PBEsol predicts that CaSrTi2O6 [No. 99] has a crystallographic density Dx of 4.547 g/cc, an average distance from each atom to its closest neighbor of 2.032 Å, an a-axis lattice constant of 3.861 Å, a length of lattice vector c of 7.824 Å and a ⟨dNN⟩ (Ca site, 12-fold coordination) of 2.730 Å. PET-OMAD-S (machine-learned potential) predicts that PdAu3Sn [No. 156] (-2.25% biaxial strain in the (0001) plane) has a V/N of 18.9 Å³/atom. MACE-MPA-0 (machine-learned potential) predicts that MgCuOS [No. 47] has a formation enthalpy of -0.81 eV/atom. GW (G0W0@PBEsol) gives half-Heusler titanium cobalt antimonide [No. 216] a theoretical electronic band gap of 1.43 eV. PBE gives Ag2CeAs2 [P-3m1] an a-axis lattice constant of 4.350 Å, a length of lattice vector c of 6.830 Å, a crystallographic density Dx of 7.502 g/cc, an average distance from each atom to its closest neighbor of 2.745 Å, a shortest bond length from As to its first coordination sphere of 2.693 Å and a longest As–X distance (X = first-shell neighbor) of 2.952 Å. PBE gives Ga2Al3BN6 [No. 156] a crystallographic density Dx of 4.252 g/cc, an average distance from each atom to its closest neighbor of 1.829 Å, an a-axis lattice constant of 3.076 Å, a length of lattice vector c of 15.02 Å and a ⟨dNN⟩ (Ga site, 4-fold coordination) of 1.931 Å. PBEsol predicts that HfTaN2 [No. 187] (+1% uniaxial strain along [0001]) has an electronic density of states near the Fermi level (within about 0.2 eV) of 0.307 states/eV per atom, an average Fermi velocity of 5.028 10⁵ m/s, a strain energy of 1.691 meV/atom and a uniaxial stress σ (positive in tension) of 5.248 GPa. PET-MAD-S 1.6 (machine-learned potential) predicts that SnPbSi [P3m1] (remark: without LO-TO splitting) has a highest Γ-point phonon frequency of 336 cm⁻¹. SevenNet-0 (machine-learned potential) predicts that In8P3As2Sb3 [No. 6] has a Voigt–Reuss–Hill shear modulus of 13.72 GPa, a Hill Young's modulus EH of 37.00 GPa, a ν_VRH of 0.348, a Vickers hardness (empirical model) of 2.072 GPa, an aggregate compressional wave velocity VP of 3.386 km s⁻¹ and a polycrystalline shear wave velocity of 1.634 km s⁻¹. PET-MAD-S 1.6 (machine-learned potential) gives LiSbTe2 [No. 166] a second-order elastic constant C44 of 20.08 GPa, a ν_VRH of 0.229, an aggregate compressional wave velocity VP of 3.177 km s⁻¹, a polycrystalline shear wave velocity of 1.884 km s⁻¹ and a Debye temperature ΘD from the average sound velocity of 203.9 K. rigid-ion Morse (force field) gives zircon (ZrSiO4) (-1.5% biaxial strain in the (100) plane) a V/N of 10.7 Å³/atom. Experimentally, unstrained ZrSiO4 (I41/amd) has a volume of 10.86 Å³/atom (diffraction). HSE06 gives rocksalt scandium(III) nitride a theoretical electronic band gap of 0.93 eV. Measurements on ScN (Fm-3m) find a band gap of 0.9 eV. MACE-MPA-0 (machine-learned potential) predicts that InB2N2P [No. 156] has a second-order elastic constant C11 of -113.5 GPa, a second-order elastic constant C12 of 484.8 GPa, a second-order elastic constant C13 of 63.94 GPa, a second-order elastic constant C33 of 304.9 GPa and a second-order elastic constant C44 of 30.15 GPa. PBEsol gives Ga7AlP6Sb2 [No. 6] (remark: doubtful: the gap is so narrow that the bands may be crossed or inverted) a theoretical Eg^dir of 0.018 eV. PBE predicts that Sr2Zr7O16 [No. 148] has a hole effective mass (harmonic mean over directions) of 2.996 m_e. HSE06@PBE predicts that an ultrathin sheet of gallium monoselenide has a theoretical electronic band gap of 3.01 eV.